According to LDA, a (10-10)-oriented Hf3AuCu2Zn3 surface in P-62m (6.0 Å thick) (remark: doubtful: it includes the strain energy of another functional's geometry) has a surface formation energy of 2.51 J m-2.

At the r²SCAN level, Mg4La4Bi3SbO2 in Amm2 shows a volume per atom of 24.2 Å³/atom.

At the rev-vdW-DF2 level, a neutral Se vacancy (site 4 of 4) in Pt5S5Se4Te in P3m1 (45-atom cell) shows a near-Fermi-level density of states (DOS, window half-width ≈ 0.4 eV) of 0.288 states/eV per atom.

According to MS-PBEl, P substituting for O (6-fold site) in Ca6TaO8 in I4/mmm (1 out of 16) has a near-Fermi-level density of states (DOS, window half-width ≈ 0.4 eV) of 0.280 states/eV per atom.

According to GGA-PBEsol, a neutral Zr vacancy defect in Zr2NbCN2 in I4/mmm (30 atoms/cell) has a near-Fermi-level density of states (DOS, window half-width ≈ 0.4 eV) of 0.263 states/eV per atom.

According to r2SCAN+SOC, a (001)-oriented Pt8PdAl2 surface in C2/m (17.8 Å thick) has a near-Fermi-level density of states (DOS, window half-width ≈ 0.2 eV) of 0.746 states/eV per atom.

According to GGA-PBEsol, a neutral Pt-on-Au antisite in Ca2PtAuN in P4/mmm (30-atom cell, chemical potentials of the pure elements) has a formation energy of 0.12 eV.

According to r2SCAN+D3(BJ), a neutral Sc-on-Pt antisite in Sc5PtPd2 in Fmmm (32 atoms/cell) has a near-Fermi-level density of states (DOS, window half-width ≈ 0.4 eV) of 1.025 states/eV per atom.

At the HISS level, a (110)-oriented ordered Hf0.5Zr2.5In2 surface in P4/mmm (4.4 Å thick) shows a near-Fermi-level density of states (DOS, window half-width ≈ 0.2 eV) of 1.198 states/eV per atom.

At the r²SCAN level, a neutral Mg-on-Al antisite in Mg2Au4AgAl in R-3m (32-atom cell, chemical potentials of the pure elements) shows a formation energy of -0.32 eV.

At the HSE level, NbW3Co2Ni2Ge4 in Pm shows a formation energy per atom of -0.05 eV atom⁻¹.

According to HSE, the (110) surface of Sr2MgAu in P4/mmm (13.4 Å film) (remark: doubtful) has a near-Fermi-level density of states (DOS, window half-width ≈ 0.2 eV) of 0.802 states/eV per atom.

According to LDA, a (010)-oriented Cs2Al2P2S surface in C2/m (7.9 Å thick) has a valence band maximum below the vacuum level of 3.97 eV.

At the r2SCAN+rVV10 level, Pt4SSe5Te2 in P3m1 shows a near-Fermi-level density of states (DOS, window half-width ≈ 0.4 eV) of 0.289 states/eV per atom.

According to PET-OMat-S (machine-learned potential), Hf3Cu in P4/mmm has a C44 of 73.57 GPa, a Poisson's ratio (Hill) of 0.291, a longitudinal sound speed in the polycrystalline material of 3.859 km/s, a transverse elastic wave velocity in the polycrystal of 2.094 km/s and a θ_D from the mean sound velocity of 258.3 K.

According to r2SCAN+rVV10, Fe2CoGaC in P2/m has a near-Fermi-level density of states (DOS, window half-width ≈ 0.4 eV) of 0.573 states/eV per atom, a degree of spin polarisation around E_F of -40.69 % and a maximum atom-resolved spin moment of 2.128 μB.

According to GGA-PBEsol, Ir substituting for Mg in orthorhombic magnesium silicon nitride (1 out of 8) (remark: doubtful) has a computed largest spacing between adjacent energy levels near the Fermi level of 0.520 eV. Experimentally, undoped MgSiN2 (wurtzite-type superstructure, orthorhombic, Pna21) has a band gap of 5.6 eV (powder, X-ray absorption and emission spectroscopy).

At the HSE level, a neutral Cd vacancy defect (site 3 of 3) in Cd3Se2Te in Fdd2 (24 atoms/cell) (remark: doubtful: the moment doesn't fit the electron count, so bands are partly filled on this k-mesh) shows a computed largest spacing between adjacent energy levels near the Fermi level of 1.044 eV, a computed highest occupied to lowest unoccupied eigenvalue gap of 0.000 eV, a total spin moment m_s of the cell of 1 μB and a maximum atom-resolved spin moment of 0.316 μB.

At the HSE level, the (110) surface of B19 TiPt in Pmma (7.1 Å film) shows a computed energy band gap of 0.00 eV.

According to GGA-PBEsol, As substituting for O in Fe3O4 in I41/amd (1 in 16) has a near-Fermi-level density of states (DOS, window half-width ≈ 0.4 eV) of 0.842 states/eV per atom, a degree of spin polarisation around E_F of -74.76 %, a total spin moment m_s of the cell of 32.99 μB and a maximum atom-resolved spin moment of 3.660 μB.

At the HSE level, a (110) film of Ir5CoAl4 (about 8 Å thick) shows a computed energy band gap of 0.00 eV.

At the r²SCAN level, Te substituting for Cd in wurtzite CdS in P63mc (1 in 24) shows an energy of substitution of 3.44 eV.

At the r²SCAN level, a (001)-oriented chromium dibromide surface in P42/mnm (5.6 Å thick) shows a maximum atom-resolved spin moment of 3.860 μB.

At the SevenNet-0+D3(BJ) (machine-learned potential) level, CuO2F2 in C2/m shows a Voigt–Reuss–Hill shear modulus of 8.28 GPa, a VRH Young's modulus of 21.31 GPa and a Poisson's ratio (Hill) of 0.287.

At the GGA-PBEsol level, RhNi3Al4 in P4/mmm shows a near-Fermi-level density of states (DOS, window half-width ≈ 0.4 eV) of 0.416 states/eV per atom.

According to GGA-PBEsol, Mn3CrFe3Co4Si5 in R3m (remark: doubtful) has a formation energy per atom of -0.46 eV atom⁻¹.

According to LDA, a (110)-oriented Ti3Cu2 surface in I4/mmm (8.7 Å thick) has an E_vac − E_F of 4.28 eV.

According to vdW-DF-cx, a neutral Ba vacancy defect (4-fold site) in Ba5SbP2 in Fmmm (32 atoms/cell) has a near-Fermi-level density of states (DOS, window half-width ≈ 0.4 eV) of 0.351 states/eV per atom.

According to optB88-vdW, a (010)-oriented Ti2TaRu3 surface in Cmmm (19.5 Å thick) has a near-Fermi-level density of states (DOS, window half-width ≈ 0.2 eV) of 0.595 states/eV per atom.

At the GGA-PBEsol level, Ta substituting for W in ordered W0.5Mo0.5Pd2 in P4/mmm (1 out of 9) (remark: doubtful) shows an energy of substitution of -0.94 eV.

According to SOGGA, a neutral Sn-on-Au antisite (12-fold site) in Au7GaSn2Sb2 in I4/mmm (24-atom cell, chemical potentials of the pure elements) (remark: doubtful: it includes the strain energy of another functional's geometry) has a formation energy of 0.49 eV.

At the r²SCAN level, YScNb2Ge2 in P4mm shows a near-Fermi-level density of states (DOS, window half-width ≈ 0.4 eV) of 0.747 states/eV per atom.